First-principles data

Formula  Symmetry  Case  lab value  Method  Remark  Result
Ca₂AuGa₃  Cm, no. 8  -1.6% uniaxial strain along [001]  -  DFT-PBEsol  -  volume 20.4 Å^3/atom
HfS₂  R3̄m, no. 166  +1% uniaxial strain along [0001]  -  rev-vdW-DF2  -  strain energy per atom 0.124 meV/atom; stress along the uniaxial loading direction (positive for tension) 0.310 GPa
Al₃P₂As  I4̄m2, no. 119  -  -  DFT-PBEsol  -  calculated electronic band gap 1.36 eV
Ta3In  Pm-3n  -  -  LAK  -  density of states N(E) averaged over approximately E_F ± 0.2 eV 1.364 states/eV per atom
Th₃P₄  R3̄m, no. 166  -  Th3P4 (I-43d): bulk modulus = 126 GPa  DFT-PBEsol  -  bulk modulus B 77 GPa
NaAg2InCl6  R3  -4.5% biaxial strain in the (0001) plane, other dimensions held  -  HISS  -  calculated electronic band gap 4.19 eV
Hf₂N₂O  I4/mmm, no. 139  -  -  DD-r²SCANH  -  calculated electronic band gap 3.74 eV
GeSH₂  Cm, no. 8  -  -  DD-RSH-CAM  -  calculated min. direct gap 3.972 eV
Ca2HgNSb  P4/mmm  -  -  TM  -  density of states N(E) averaged over approximately E_F ± 0.2 eV 0.265 states/eV per atom
tetradymite-type Bi₂Se₂Te  -  -0.75% biaxial strain in the (0001) plane  unstrained Bi2Se2Te (rhombohedral tetradymite-type, R-3m): highest zone-centre phonon = 159 cm⁻¹ (300 K, polarised micro-Raman)  rVV10  without LO-TO splitting  highest phonon wavenumber at q = 0 (without LO–TO splitting) 161 1/cm
Na₂HgSiS₄  I4̄2m, no. 121  -1.5% uniaxial strain along [110]  -  DFT (LDA)  -  volume 23.0 Å^3/atom
Ti3MoRu2  P4/mmm  -  -  DFT-PBEsol  -  second-order elastic constant C33 373.3 GPa; second-order elastic constant C44 76.42 GPa; Poisson's ratio (Voigt–Reuss–Hill average) 0.322; polycrystalline longitudinal elastic wave velocity v_l 6.291 km/s; polycrystalline transverse sound velocity 3.227 km/s; θ_D from elastic constants 441.0 K
CsRb₂MnO₄  I4̄, no. 82  -  -  HISS  -  calculated electronic band gap 4.37 eV
Sr4CoAu  P4/mmm  -  -  DFT-r2SCAN  -  ΔH_f -0.03 eV per atom
baddeleyite-type TaNO  -  -2% biaxial strain in the (001) plane  -  DFT-r2SCAN  -  lowest optical phonon frequency at Γ (imaginary shown as negative) 136.7 1/cm; direction-averaged optical dielectric constant 7.960; directionally averaged long-wavelength refractive index 2.821
MgZn₂P₂  P3̄m1, no. 164  -  -  r²SCAN50  -  calculated electronic band gap 3.39 eV
MgZnSe₂  P4̄m2, no. 115  +1.5% biaxial strain in the (001) plane  -  DFT-r2SCAN  -  a-axis lattice constant 4.156 Å; cell length c 5.720 Å; ρ 4.162 g/cm³; mean NN distance 2.504 Å; minimum distance from Mg to its nearest neighbors 2.562 Å; longest center-to-vertex distance in the Mg coordination polyhedron 2.562 Å
MoAu₂Ag  P4/mmm, no. 123  -  -  DFT-PBEsol  -  ΔH_f 0.09 eV per atom
Zn₃Al  Pm3̄m, no. 221  -  -  r²SCAN+SOC  -  calculated electronic band gap 0.00 eV
IrGe  P6₃/mmc, no. 194  -  -  DFT-r2SCAN  -  a-axis lattice constant 3.689 Å; cell length c 5.489 Å; ρ 13.60 g/cm³; mean NN distance 2.533 Å; mean interatomic distance between germanium and its 6 nearest neighbouring atoms 2.533 Å
InGa3P4  P3m1  -3.6% biaxial strain in the (10-10) plane, other dimensions held  -  DFT-PBEsol  doubtful  static dielectric constant ε_0 12.0
RbTaO3  Cmmm  -  -  DFT-HSE06  -  ρ 7.511 g/cm³; mean NN distance 2.150 Å; a-axis lattice constant 5.976 Å; cell length b 11.74 Å; cell length c 3.962 Å; ⟨d_NN⟩ (Rb site, 12-fold coordination) 2.941 Å
Ba₃Sr  Pm3̄m, no. 221  -  -  DFT-PBEsol  -  volume 57.4 Å^3/atom
ScHfIrCu  F4̄3m, no. 216  -  -  mBEEF  -  density of states N(E) averaged over approximately E_F ± 0.2 eV 0.625 states/eV per atom; Fermi velocity averaged over the Fermi surface 4.273 10⁵ m/s
ZrNb₂ReS₈  P3m1, no. 156  +0.8% biaxial strain in the (0001) plane  -  rVV10  -  a-axis lattice constant 3.438 Å; cell length c 24.18 Å; ρ 4.827 g/cm³; mean NN distance 2.514 Å; minimum distance from Re to its nearest neighbors 2.453 Å; longest center-to-vertex distance in the Re coordination polyhedron 2.455 Å
magnesite (MgCO3)  R-3c  at 5 GPa  MgCO3 (calcite type, R-3c) at ambient pressure: refractive index = 1.634 (geometric mean of ordinary (twice) and extraordinary indices)  HSE06+BSE  -  lowest direct exciton binding energy 3.317 eV; energy of the lowest optically active exciton 5.768 eV; RI at 589 nm (incl. excitons) 1.713
ZnCdAl₂Br₈  P1, no. 1  -  -  optB88-vdW  doubtful: it includes the strain energy of another functional's geometry  ΔH_f -1.26 eV per atom
MgPbSnS3  P3m1  -  -  DFT-r2SCAN  -  reciprocal of the direction-averaged inverse hole effective mass 0.236 m_e
Na₃Ag₂AuF₆  C2/m, no. 12  +1.6% biaxial strain in the (001) plane  -  DFT-r2SCAN  -  static dielectric constant ε_0 5.3
BaSr₂NiS₃O  C2/c, no. 15  -  -  GAM  -  density of states N(E) averaged over approximately E_F ± 0.4 eV 0.489 states/eV per atom; electron spin polarization in an energy window around E_F -75.50 %; largest atomic spin magnetic moment 1.029 μB
Ba₂SrSiCl₂  Immm, no. 71  -  -  DFT-HSE06  -  calculated electronic band gap 0.52 eV
1T-TaSe₂  -  +1.6% uniaxial strain along [11-20]  unstrained TaSe2 (P63/mmc): band gap = 0 eV (a metal, no gap)  HSE06+D3(BJ)  -  calculated electronic band gap 0.00 eV